Computed values

TiSnS4 (space group Cm), -3% biaxial strain in the (100) plane by r²SCAN+D3(BJ) => volume 20 Å^3/atom
cubic manganese monogermanide (MnGe) (space group P213), under biaxial strain of -1.5% in the (001) plane by GGA-PBEsol => density 8.437 g cm⁻³, average distance from each atom to its closest neighbor 2.371 Å, smallest first-neighbour distance of germanium 2.371 Å, distance from germanium to the furthest atom in its first coordination sphere 2.902 Å, out-of-plane strain ε⊥ for the (001) orientation 0.863 %
InGaTe2 (space group R3m) by revPBE (remark: doubtful: the gap is so narrow that the bands may be crossed or inverted) => calculated E_gap 0.1 eV
orthorhombic MoWO6 (space group Pmm2) by PET-OMat-S (machine-learned potential) => volume 14 Å^3/atom
AlVC2 (space group P3m1), -1% biaxial strain in the (0001) plane by GGA-PBEsol => cell length a 3.363 Å, lattice constant c 8.416 Å, density 4.106 g cm⁻³, average distance from each atom to its closest neighbor 1.956 Å, smallest first-neighbour distance of vanadium 1.947 Å, distance from vanadium to the furthest atom in its first coordination sphere 2.043 Å
Na2HCl (space group R-3m) by MACE-MPA-0 (machine-learned potential) => volume 18 Å^3/atom
hexagonal ZrMoSe4 (space group P-6m2), under biaxial strain of +2% in the (0001) plane by rev-vdW-DF2 (remark: without LO-TO splitting) => top zone-centre optical mode 293 cm^-1
wurtzite SiGe (space group P63mc) by HSE => calculated direct band gap 0.985 eV
orthorhombic CdLaLiP2 (space group Pmmm) by MACE-MPA-0 (machine-learned potential) (remark: without LO-TO splitting) => top zone-centre optical mode 333 cm^-1
trigonal AlScYN3 (space group P3m1), under biaxial strain of +1.5% in the (0001) plane by GGA-PBEsol => volume 12 Å^3/atom
CsCl-type ZnAg by DFT-LDA => DOS within ~0.2 eV of EF 0.235 states/eV per atom, isotropic shear modulus μ (Hill approximation) 30.06 GPa, Young's modulus (Voigt–Reuss–Hill average) 83.84 GPa, elastic modulus C11 141.3 GPa, elastic modulus C12 128.4 GPa, elastic modulus C44 72.28 GPa [experiment: C11 = 101.9 GPa (ultrasonic pulse-echo data of Matsuo 1980), C44 = 54.8 GPa (ultrasonic pulse-echo data of Matsuo 1980)]
hexagonal In3ScC3 (space group P63/mmc) by GGA-PBE (remark: without LO-TO splitting) => top zone-centre optical mode 621 cm^-1
rhombohedral NiCo3Si4 (space group R3), [1-100] axis strained by -4.5%, remaining dimensions unchanged by GFN1-xTB (tight binding) => E(ε) − E(0) 21.19 meV atom⁻¹, tension-positive uniaxial stress -13.93 GPa
rhombohedral MnCdSe2 (space group R3m) by rSCAN (remark: not the ground state) => max. atomic spin moment ms 4.354 Bohr magnetons
trigonal ZnMgO2 (space group P3m1), under uniaxial strain of +1.2% in the [0001] direction by GW (G0W0@PBE) => calculated direct band gap 3.375 eV [experiment: ZnMgO2 (alloy, P63mc): band gap = 4.5 eV (film)]
hexagonal-diamond germanium by GFN1-xTB (tight binding) => volume 24 Å^3/atom [experiment: Ge (Fd-3m): volume = 22.63 Å³/atom (diffraction)]
MoWSe4, 2D sheet by HSEsol (remark: doubtful: the step to a band edge, which was taken from another method's bands, may not hold here) => ionisation energy 5.5 eV
hexagonal GaInAl2O6 (space group P-6m2) by GGA-PBEsol => CBM effective mass 0.27 m₀
hcp platinum (space group P63/mmc), under biaxial strain of +1.5% in the (0001) plane by GGA-PBEsol => volume 15 Å^3/atom [experiment: unstrained Pt (Fm-3m): volume = 15.08 Å³/atom (diffraction)]
orthorhombic NbZrPbSnO6 (space group Imm2), under uniaxial strain of -1.5% in the [100] direction by r²SCAN => DOS within ~0.2 eV of EF 0.231 states/eV per atom, E(ε) − E(0) 0.748 meV atom⁻¹, tension-positive uniaxial stress -0.991 GPa
monoclinic dicopper tin trisulfide (Cu2SnS3) (space group Cm), Cm ordering by PBEsol+D3(BJ) (remark: doubtful: it includes the strain energy of another functional's geometry) => energy per atom referenced to the Cc atomic arrangement 59.71 meV atom⁻¹
vacancy-ordered double perovskite dipotassium hexabromoosmate, under uniaxial strain of -2% in the [001] direction by GGA-PBEsol => DOS within ~0.2 eV of EF 0.523 states/eV per atom, spin polarization near the Fermi level -94.50 %, max. atomic spin moment ms 1.392 Bohr magnetons, E(ε) − E(0) 0.471 meV atom⁻¹, tension-positive uniaxial stress -0.227 GPa
anti-CdI2-type ditantalum carbide by DFT-LDA => calculated E_gap 0.0 eV [experiment: band gap = 0 eV (a metal, no gap)]
Zn3S2Se (space group P3m1) by GGA-PBE => volume 21 Å^3/atom